When SnBr2 in Pnma (ε_[001] = -1.5%, uniaxial) is calculated with MS1, the computed Eg (direct) is 2.713 eV. Measurements on unstrained SnBr2 (Pnma) find a band gap of 3.4 eV (powder, 300 K, diffuse reflectance). When Li2Ta2SeTe3 in P3m1 is calculated with HSE06 hybrid DFT, the computed Eg (direct) is 1.059 eV and the hole conductivity effective mass (directional harmonic mean) is 0.668 m_0. We ran B3LYP on ZnInSbTe in R3m and found that its computed Eg (direct) is 1.107 eV. When Cu2CdSiSe4 in I-42m is calculated with rSCAN, the computed Eg (direct) is 0.729 eV. When YScN2 in C2/m (uniaxial ε_[010] = -4.5%, ε⊥ = 0) is calculated with LAK, the computed Eg (direct) is 0.947 eV. We ran HSE06 hybrid DFT on Mg2LuTaO6 in R3 and found that its computed Eg (direct) is 6.244 eV. We ran DFT-LDA on WO3 in P-421m and found that its computed Eg (direct) is 1.231 eV. Measurements on WO3 (P21/c) find a smallest direct gap of 3.5 eV (direct optical gap, photoelectrochemical). When 84R-SiC is calculated with GAM, the computed Eg (direct) is 3.693 eV. When SiC (cubic, F-43m) is measured, the smallest direct gap is 6.0 eV (300 K). We ran DFT (PBEsol) on YCdAsO in P4/nmm and found that its computed Eg (direct) is 0.876 eV. We ran r2SCAN+D3(BJ) on PF3 in Ama2 (at 2 GPa) and found that its computed Eg (direct) is 6.270 eV. We ran HSE06+D3(BJ) on C6H2B2Cl2S4 in P-1 and found that its computed Eg (direct) is 4.094 eV. When GeH3BCl5PSi in P21/m (at 1 GPa) is calculated with HSE06+D3(BJ), the computed Eg (direct) is 3.776 eV.